Simulation summary

Compound & Symmetry & Case & Method & Remark & Result & experiment \\
\hline
WMoS2Se2 & P-6m2 & -1.2% biaxial strain in the (0001) plane & rev-vdW-DF2 & - & lattice constant a 3.193 Å; lattice constant c 12.82 Å; density 7.360 g/cm³; mean distance to the nearest neighbour 2.469 Å; shortest distance from S to its first shell of neighbours 2.422 Å; longest distance from S to its first shell of neighbours 2.422 Å & - \\
PtNiSi2 & Pmn21 & - & AM05 & - & volume 13.4 Å³/atom & - \\
VNbSiN & R3m & - & PET-OMat-S (machine-learned potential) & - & volume 12.8 Å³/atom & - \\
ordered Sn0.5Ge0.5S & Cmc21, no. 36 & - & rev-vdW-DF2 & - & energy of formation -0.46 eV/atom & - \\
Ba2ZrTiO6 & P4/mmm & -2.4% biaxial strain in the (001) plane & PBEsol & - & mean in-plane stress, positive in tension -9.902 GPa & - \\
ordered Ge0.375Si0.625 & P3m1, no. 156 & +1.12% shear strain between [1-100] and [0001] & Tersoff (force field) & - & energy relative to the unstrained cell 0.408 meV/atom; shear stress 0.556 GPa & - \\
TlCuMnN2 & P-4m2 & - & r2SCAN & - & volume 16.5 Å³/atom & - \\
Zn5C2Te & P-62m, no. 189 & - & PBE & - & lowest optical phonon at the zone centre (negative if imaginary) 37.35 cm⁻¹ & - \\
HfVMo2 & P2/m, no. 10 & - & PBE & - & density of states within about 0.2 eV of the Fermi level 1.102 states/eV per atom; mean Fermi velocity 3.936 10⁵ m/s & - \\
ordered In0.5Ga0.5S & P-3m1, no. 164 & - & r²SCAN+rVV10 & - & volume 23.9 Å³/atom & - \\
MoNi3 & Pmmn, no. 59 & on the lattice of NbNi3 & PBEsol & - & density of states within about 0.2 eV of the Fermi level 0.843 states/eV per atom & - \\
Sr2TiMoO6 & I4/m, no. 87 & - & PBEsol & - & density of states within about 0.2 eV of the Fermi level 0.316 states/eV per atom; largest spin moment on one atom 0.000 μB & - \\
LaIn2Sn & P4/mmm, no. 123 & +1% biaxial strain in the (110) plane & PBEsol & - & calculated band gap 0.00 eV & - \\
ordered Ga0.5Al0.5P & P3m1, no. 156 & - & PBEsol & without LO-TO splitting & top optical phonon 462 cm-1 & - \\
CuAsSe2 & R3m, no. 160 & - & PBE & - & calculated band gap 0.25 eV & - \\
SrPI & I4mm, no. 107 & - & PBEsol & - & volume 33.0 Å³/atom & - \\
CuAu-ordered GaAs0.5P0.5 & P-4m2, no. 115 & -3% biaxial strain in the (001) plane & PBEsol & - & lattice constant a 3.805 Å; lattice constant c 5.691 Å; density 4.945 g/cm³; mean distance to the nearest neighbour 2.360 Å; shortest distance from As to its first shell of neighbours 2.407 Å; longest distance from As to its first shell of neighbours 2.407 Å & - \\
HfTi2Nb2N5 & R3m, no. 160 & -2% uniaxial strain along [11-20] & r2SCAN & - & volume 10.3 Å³/atom & - \\
Sr2TiGeO6 & Fm-3m, no. 225 & - & B3LYP & - & calculated band gap 4.73 eV & - \\
ordered Mg0.5Zn0.5O & Pmc21, no. 26 & +3% shear strain between [001] and [100] & rigid-ion Morse (force field) & - & energy relative to the unstrained cell 1.364 meV/atom; shear stress 1.226 GPa & - \\
Sr2HfTiO6 & I4/m, no. 87 & +2.4% biaxial strain in the (001) plane & PET-OMat-S (machine-learned potential) & - & energy relative to the unstrained cell 13.06 meV/atom; mean in-plane stress, positive in tension 6.477 GPa & - \\
ordered SnS1.25Se0.75 & P3m1, no. 156 & +2.4% biaxial strain in the (0001) plane & PBE+D3(BJ) & - & lattice constant a 3.819 Å; lattice constant c 23.13 Å; density 4.957 g/cm³; mean distance to the nearest neighbour 2.652 Å; shortest distance from Se to its first shell of neighbours 2.717 Å; longest distance from Se to its first shell of neighbours 2.725 Å & - \\
Zn2InGaO5 & P63/mmc, no. 194 & +3% biaxial strain in the (0001) plane & HSE06@PBE & - & calculated band gap 2.77 eV & unstrained Zn2InGaO5 (P63/mmc): band gap 3.23 eV (powder, optical gap) \\
CaCd2As2 & P-3m1 & on the lattice of CaCd2P2 & B3LYP & - & calculated band gap 1.77 eV & - \\
KLaNb2O6 & P4/mmm, no. 123 & - & SevenNet-l3i5 (machine-learned potential) & without LO-TO splitting & top optical phonon 629 cm-1 & - \\
Cs6CoZnCl10 & I-42m, no. 121 & -0.8% uniaxial strain along [110] & PBEsol & - & lattice constant a 9.089 Å; lattice constant c 14.35 Å; density 3.577 g/cm³; mean distance to the nearest neighbour 2.768 Å; shortest distance from Cl to its first shell of neighbours 2.220 Å; longest distance from Cl to its first shell of neighbours 3.587 Å & - \\
SnGeBi4Te8 & - & nanosheet & HSE06 & doubtful & ionization energy 5.42 eV & - \\
BAs & F-43m, no. 216 & on the lattice of BP & r2SCAN & - & mean electron mass 0.28 m_e & - \\
SnGe2Te3 & P-3m1 & +2% biaxial strain in the (0001) plane & PET-OMat-S (machine-learned potential) & - & volume 29.4 Å³/atom & - \\
B1 LaAs & - & +4.5% biaxial strain in the (001) plane & SevenNet-l3i5 (machine-learned potential) & - & lowest optical phonon at the zone centre (negative if imaginary) 41.79 cm⁻¹ & - \\
CaMg7Si4 & P-43m, no. 215 & - & PBE & - & volume 22.5 Å³/atom & - \\
Hf3TiN4 & R-3m & +2.4% biaxial strain in the (10-10) plane & PBEsol & - & volume 11.3 Å³/atom & - \\